DFT results

According to r2SCAN meta-GGA, monoclinic Cu2GaAlSe4 (Pc) has a mass density of 5.15 g/cc, an energy relative to the most stable decomposition products of 9 meV per atom and a cohesive energy of 3.70 eV atom⁻¹.
At the r2SCAN meta-GGA level, tetragonal KHg4 (I4/mmm) (ISPIN = 1) shows an atomic volume of 30.8 Å³/atom.
According to r2SCAN meta-GGA, orthorhombic Pd2Ga (Pnma) has an atomic volume of 14.6 Å³/atom. In the lab, it shows a volume of 14.43 Å³/atom (295 K, diffraction).
At the r2SCAN meta-GGA level, CaNbO3 (Pnma) shows a Drude plasma frequency calculated with r2SCAN of 4.06 eV, a r2SCAN resistivity of a square wire of width 8 nm at 300 K of 35.9 μΩ cm, a r2SCAN electron-phonon resistivity at 77 K in the Ziman approximation of 1.58 μΩ cm, a Drude mean free time of electrons at 300 K from the r2SCAN functional of 12.4 fs, a r2SCAN phonon-limited TCR at 300 K of 0.463 % per K and a resistivity anisotropy ρ_max/ρ_min (r2SCAN) of 1.25.
At the HSE06 hybrid DFT level, InAlF6 (P312) (temperature: 300) shows a c-axis κl at T = 300 K obtained by solving the BTE at the HSE06 level of 13.91 W m-1 K-1.
At the phonons alone in r2SCAN, at 300 K level, ZrBeSi (P63/mmc) shows an electron λ_mfp (300 K, r2SCAN) of 30.8 nm.
According to r2SCAN meta-GGA, 1T-palladium disulfide has a mass density of 4.77 g/cc, an energy relative to the most stable decomposition products of 109 meV per atom and a cohesive energy of 3.57 eV atom⁻¹. In the lab, PdS2 (Pbca) shows a density of 4.75 g/cm³.
At the HSE06 hybrid DFT level, rhombohedral Ag3Cd3Ga11Te20 (R3) shows a computed energy gap of 1.78 eV.
According to Boltzmann equation in PET-MAD, on a structure that the potential relaxed and DFT didn't, orthorhombic CdIn2GeN4 (Pmn21) (temperature: 300) has an off-diagonal fraction κOD/κL at 300 K (phonon Boltzmann transport, MLFF) of 0.37 %, a four-phonon scattering fraction for heat-carrying phonons at 300 K (BTE, MLIP) of 6.3 %, a phonon mean-free-path at a normalised accumulated thermal conductivity of 0.5 at 300 K (Peierls–Boltzmann equation, ML interatomic potential) of 264.8 nm, a κL along a at 300 K (MLIP, BTE) of 31.40 W m-1 K-1, a lattice thermal conductivity κb at 300 K from BTE calculations with an ML potential of 25.20 W m-1 K-1 and a c-axis lattice thermal conductivity at 300 K from the Boltzmann transport equation with a machine-learned potential of 30.00 W m-1 K-1.
At the r2SCAN meta-GGA level, Ga4AlAs5 (I-4) shows an E_form of -0.49 eV atom⁻¹.
According to DD-RSH-CAM with spin-orbit coupling, cadmium silicon diphosphide chalcopyrite has a computed smallest vertical gap relative to the band gap Eg, both from DD-RSH-CAM of 0.00 eV.
According to r2SCAN meta-GGA, cubic Cu9Al3Ge (P-43m) has a computed energy gap of 0.00 eV.
At the r2SCAN+DMFT at 600 K with no U on the anions level, orthorhombic LaMoO3 (Pnma) (double counting: following, bands: r2scan, kelvin: 600, wavelength: 633) shows an α_sol (200 nm film, DMFT) of 76 %.
At the r2SCAN meta-GGA level, the (110) surface of tetragonal Sc2PS (P4/mmm) shows a vacuum work function of 3.29 eV.
At the a thermal average over PBEsol's bands (fitted to HSE06's) level, orthorhombic Be2AsN3 (Imm2) (carriers: holes) (remark: not converged) shows a hole conductivity effective mass (HSE06 bands) of 0.942 m0.
According to r2SCAN+U, the (01-12) surface of FeAu2RhO4 (R-3m) has a specific surface energy of 1.26 J m-2.
According to HSE06 hybrid DFT, tetragonal GaAl4N5 (I-4m2) has a computed energy gap of 4.43 eV.
At the r2SCAN meta-GGA level, orthorhombic Sc2NbB5 (Cmcm) (spin-orbit: if heavy) shows a ρph(300 K) along the best-conducting direction (r2SCAN, SOC-corrected where applicable) of 10.04 μΩ cm, a resistivity along the most resistive direction divided by that along the least resistive (r²SCAN, any spin-orbit correction included) of 3.71, a phonon-limited electrical resistivity at 77 K from the Ziman formula of 0.65 μΩ cm, a temperature coefficient of the phonon-limited resistivity at 300 K (r2SCAN, with any spin-orbit correction) of 0.530 % per K, an electron transport relaxation time τtr at 300 K (Drude model, r2SCAN, incl. any SOC correction) of 17.2 fs and a plasma energy ħω_p calculated with r2SCAN, including any SOC shift of 4.14 eV.
At the r2SCAN meta-GGA level, Sc2SeS (P63/mmc) shows a bulk modulus of 99 GPa.
According to r2SCAN, for the best-conducting or the mean polarisation, β-thorium disilicide (remark: above a zero of ε1 at 3.50 eV that is too damped to count) has an energy ħω_pl of the lowest plasma resonance (highest-conductivity or mean polarisation) of 15.60 eV.
At the r2SCAN meta-GGA level, the (101) surface of monoclinic ZnMn4FeN6 (C2/m) shows a vacuum work function of 4.06 eV.
At the r2SCAN meta-GGA level, monoclinic LuBN2 (P21) shows a magnetic moment per atom of 0.00 μB per atom.
According to Boltzmann equation in PET-MAD, on a structure that the potential relaxed and DFT didn't, trigonal ZnGa2ON2 (P3m1) (temperature: 300, grain: 20) has a Tr(κL)/3 at 300 K (BTE, ML interatomic potential) of 65.60 W m-1 K-1, a largest eigenvalue of the κl tensor at 300 K (MLIP + BTE) of 70.10 W m-1 K-1, a min. principal κL (300 K, BTE, MLIP) of 56.60 W m-1 K-1, a lattice thermal conductivity anisotropy ratio κ_max/κ_min at 300 K (BTE, machine-learned potential) of 1.24, a Tr(κL)/3 of the isotope-pure crystal at 300 K from the phonon Boltzmann equation with an ML interatomic potential of 71.31 W m-1 K-1 and an average phonon linewidth as a percentage of frequency at 300 K from a BTE calculation with a machine learning potential (MLP) of 0.62 %.
According to HSE06 hybrid DFT, Ba3Dy2Ag2O5Te2 (I4/mmm) (remark: 4f levels left out) has a computed energy gap of 2.65 eV.